Simulation summary

When AuCuSn2 [P3m1, #156] (biaxially strained by -3.6% in the (0001) plane) is calculated with r²SCAN+D3(BJ), the average DOS within approximately ±0.4 eV of the Fermi level is 0.322 states/eV per atom.
When SrFeO2 [P4/mmm, #123] (FM ordering) is calculated with WC, the average DOS within approximately ±0.4 eV of the Fermi level is 0.445 states/eV per atom, the spin polarisation in the vicinity of the Fermi level is -64.91 % and the largest local spin magnetic moment μ_spin is 2.816 Bohr magnetons. In experiments on SrFeO2 (P4/mmm), the ordered moment is 3.6 μB (for Fe, at 10 K, by neutron diffraction, on a powder).
We ran rSCAN on Mn2Al2PbSi [P4mm, #99] (FM ordering) and found that its average DOS within approximately ±0.4 eV of the Fermi level is 0.479 states/eV per atom, its spin polarisation in the vicinity of the Fermi level is -1.57 % and its largest local spin magnetic moment μ_spin is 2.301 Bohr magnetons.
We ran r²SCAN+rVV10 on Si3C2Ge [Cm] and found that its average DOS within approximately ±0.4 eV of the Fermi level is 0.117 states/eV per atom.
We ran WC on FePt3Co2 [Pmmm, #47] (remark: doubtful: the average over energy may be far from the value at the Fermi level itself, and can even change the other way) and found that its average DOS within approximately ±0.4 eV of the Fermi level is 1.071 states/eV per atom and its spin polarisation in the vicinity of the Fermi level is -57.98 %.
We ran GGA-PBEsol on Co2Ni2SiGe [Pm] (+1.5% uniaxial strain along [001], other dimensions held) (remark: doubtful) and found that its average DOS within approximately ±0.4 eV of the Fermi level is 0.764 states/eV per atom.
When RuCo4Si10 [C2/m, #12] (+1.5% axial strain along [010] at fixed cross-section) is calculated with GGA-PBE, the average DOS within approximately ±0.4 eV of the Fermi level is 0.353 states/eV per atom, the strain energy per atom is 2.464 meV atom⁻¹ and the σ (uniaxial, tension positive) is 3.977 GPa.
When Hf3ZrMoWN6 [R3] (+2.4% biaxial strain in the (0001) plane, other dimensions held) is calculated with GGA-PBEsol, the average DOS within approximately ±0.4 eV of the Fermi level is 0.436 states/eV per atom, the strain energy per atom is 24.20 meV atom⁻¹ and the direction-averaged in-plane stress σip (positive for tension) is 13.65 GPa.
When NbO2 [C2/m] (+0.75% biaxial strain in the (001) plane) is calculated with WC (remark: doubtful: the average over energy may be far from the value at the Fermi level itself, and can even change the other way), the average DOS within approximately ±0.4 eV of the Fermi level is 0.330 states/eV per atom.
We ran GGA-PBE on TaTiCo6Al4 [Pmm2] and found that its average DOS within approximately ±0.4 eV of the Fermi level is 0.522 states/eV per atom, its spin polarisation in the vicinity of the Fermi level is 30.63 % and its largest local spin magnetic moment μ_spin is 0.611 Bohr magnetons.
When ordered Ta0.5Nb0.5N [P-6, #174] is calculated with GGA-PBE, the average DOS within approximately ±0.4 eV of the Fermi level is 0.088 states/eV per atom and the energy per atom referenced to the P-62m atomic arrangement is -1.256 meV atom⁻¹.
We ran r²SCAN on Ta2W3Ge2Si8 [Fmm2, #42] (biaxially strained by +3% in the (001) plane) and found that its average DOS within approximately ±0.4 eV of the Fermi level is 0.243 states/eV per atom, its strain energy per atom is 34.22 meV atom⁻¹ and its direction-averaged in-plane stress σip (positive for tension) is 12.24 GPa.